{"compound": "KWN₂F", "space_group": "P4/mmm, No. 123", "method": "GGA-PBE", "volume [Å³ per atom]": 13.5}
{"compound": "BeZnSTe", "space_group": "Cm, No. 8", "system": "(001) in-plane biaxial strain of +0.8%", "method": "MACE-MPA-0 (machine-learned potential)", "volume [Å³ per atom]": 21.3}
{"compound": "HfZr₃O₈", "space_group": "P-4m2, No. 115", "system": "(110) in-plane biaxial strain of +0.8%", "method": "SevenNet-0 (machine-learned potential)", "volume [Å³ per atom]": 11.8}
{"compound": "Li2YBiS4", "space_group": "C2/m", "method": "PET-MAD-S 1.6+D3(BJ) (machine-learned potential)", "volume [Å³ per atom]": 20.4}
{"compound": "MgZnSc₄O₈", "space_group": "F-43m, No. 216", "system": "uniaxially strained by +1.2% along [001]", "method": "rigid-ion Morse (force field)", "volume [Å³ per atom]": 12.0}
{"compound": "beta-Y₂Si₂O₇", "space_group": "C2/m, No. 12", "measured": "volume = 12.92 Å³/atom (280 K, diffraction)", "method": "GGA-PBEsol", "volume [Å³ per atom]": 12.9}
{"compound": "Ga₂SeS", "space_group": "P-6m2, No. 187", "system": "uniaxially strained by +2% along [1-100]", "method": "PET-OMAD-S+D3(BJ) (machine-learned potential)", "volume [Å³ per atom]": 21.8}
{"compound": "Mn₃OF₅", "space_group": "P-1, No. 2", "system": "(001) in-plane biaxial strain of +3%", "method": "GGA-PBEsol", "remark": "not the ground state", "volume [Å³ per atom]": 12.5}
{"compound": "Sr₂ZrTiO₆", "space_group": "I4/m, No. 87", "method": "GGA-PBE", "volume [Å³ per atom]": 13.3}
{"compound": "TaAsBr", "space_group": "P-3m1, No. 164", "method": "PBE+D3(BJ)", "volume [Å³ per atom]": 20.2}
{"compound": "rock-salt TiC", "space_group": "Fm-3m", "measured": "volume = 10.13 Å³/atom (diffraction)", "method": "GGA-PBEsol", "volume [Å³ per atom]": 9.9}
{"compound": "Cd₄SSe₂Te", "space_group": "P3m1, No. 156", "system": "ordered, space group P3m1, 20% unlike pairs", "method": "GGA-PBEsol", "volume [Å³ per atom]": 28.8}
{"compound": "Zn₂BiBr", "space_group": "P3m1, No. 156", "method": "PBE+D3(BJ)", "volume [Å³ per atom]": 30.5}
{"compound": "Cu₃AsP₂Cl₂", "space_group": "Fmm2, No. 42", "system": "P = 6 GPa", "method": "GGA-PBE", "volume [Å³ per atom]": 18.7}
{"compound": "TaTiNb₂Cu₄", "space_group": "P4mm, No. 99", "system": "P = 4 GPa", "method": "vdW-DF2", "volume [Å³ per atom]": 15.6}
{"compound": "SrCr₂As₂", "space_group": "I4/mmm, No. 139", "method": "PET-OMat-S (machine-learned potential)", "remark": "doubtful: it relaxed to a cell whose proportions differ from the given one's by over 8%", "volume [Å³ per atom]": 20.4}
{"compound": "NbSnS₄", "space_group": "P-6m2, No. 187", "method": "rev-vdW-DF2", "volume [Å³ per atom]": 20.9}
{"compound": "InGaSe2", "space_group": "P-3m1", "system": "+1.2% biaxial strain in the (0001) plane", "method": "PBE+D3(BJ)", "volume [Å³ per atom]": 27.4}
{"compound": "TiTa", "space_group": "Cmmm", "method": "r²SCAN+SOC", "volume [Å³ per atom]": 17.5}
{"compound": "In₄PO₄I", "space_group": "C2/m, No. 12", "method": "r²SCAN", "volume [Å³ per atom]": 18.9}
{"compound": "SnSiC₂", "space_group": "P3m1, No. 156", "system": "(0001) in-plane biaxial strain of -1.2%", "method": "MACE-MPA-0 (machine-learned potential)", "volume [Å³ per atom]": 13.2}
{"compound": "Fe₇W", "space_group": "Im-3m, No. 229", "method": "EAM (force field)", "volume [Å³ per atom]": 12.1}
{"compound": "spinel ZnGa₂O₄", "space_group": "Fd-3m, No. 227", "method": "DFT-LDA", "volume [Å³ per atom]": 10.1}
{"compound": "perovskite SrTaNO2", "space_group": "I4/mcm", "method": "GGA-PBEsol", "volume [Å³ per atom]": 12.8}